Simulation summary

MgBeZn2S4 in R3m
functional: PBEsol
C13: 45.67 GPa
C33: 148.6 GPa
C44: 23.87 GPa

SrZrGaSb in Amm2, -2% uniaxial strain along [100]
functional: PBE
calculated band-gap energy: 0.00 eV

PbSnGeTe4, free-standing 2D crystal, isotropic in-plane strain of -0.8%
functional: PW91
average DOS within approximately ±0.2 eV of the Fermi level: 0.525 states/eV per atom

WTiMoS6, free-standing 2D crystal, uniaxial strain εyy = +1%, y in-plane and ⊥ shortest lattice vector
functional: optB86b-vdW
electron affinity (EA): 5.99 eV

4H-SiC, -3% axial strain along [0001] at fixed cross-section
functional: PBEsol
min. optical phonon freq. at Γ (imag. as negative): 188.2 1/cm
ε∞ (isotropic average): 7.087
observed: unstrained SiC (4-layer polytype, P63mc): electronic permittivity = 6.56 (in the basal plane, long-wavelength limit of Cauchy fit to measured indices)

TiSi5N8 in I-4, under 3 GPa
functional: GFN1-xTB (tight binding)
cell volume per atom: 10.2 Å³ per atom

CoIr in P4mm
functional: PBE
cell volume per atom: 12.8 Å³ per atom

half-Heusler HfNiSn in F-43m, under uniaxial strain of -4.5% in the [111] direction
functional: PBE
unit-cell edge length a: 6.077 Å
ρ: 10.56 g/cm3
average nearest-neighbor distance: 2.551 Å
shortest center-to-vertex distance in the Ni coordination polyhedron: 2.544 Å
longest Ni bond length in the first coordination shell: 2.660 Å
mean ε_trans: 1.259 %
observed: unstrained HfNiSn (AgAsMg type, F-43m): density = 10.5 g/cm³ (powder, X-ray density); unstrained HfNiSn (half-Heusler, F-43m): a = 6.08 Å (synchrotron powder XRD)

CaBe2Ge2-type SrPt2As2, under uniaxial strain of +0.75% in the [100] direction
functional: PBE
remark: doubtful: the k-mesh, or the interpolation on it, may be too coarse
average DOS within approximately ±0.2 eV of the Fermi level: 0.621 states/eV per atom

FeGaO2Cl2, free-standing 2D crystal
functional: rSCAN
magnetic moment: 0.00 μB per atom

Nb2O5 in Pmmn, biaxial ε∥ = +0.75%, (010) plane
functional: HSE06@PBE
calculated band-gap energy: 4.23 eV
observed: unstrained Nb2O5 (phase not stated): band gap = 3.4 eV (approximate)

CdCl2-type MgCl2, biaxial ε∥ = +2.4%, (0001) plane
functional: GW (G₀W₀@PBE)
calculated lowest direct bandgap: 7.789 eV
observed: unstrained MgCl2 (R-3m): band gap = 9.2 eV

Sn2BiPCl2, sheet
functional: r2SCAN+SOC
remark: doubtful
VBM depth below vacuum: 4.58 eV

InCrO3 in Pna21, FM
functional: TPSS
calculated band-gap energy: 0.70 eV

In3Al2BN6 in P31m
functional: PBE
remark: doubtful
ε∞ (isotropic average): 7.300
zero-frequency electronic refractive index (directional average): 2.702

Sn6O in P-31m
functional: PBEsol
min. optical phonon freq. at Γ (imag. as negative): -97.27 1/cm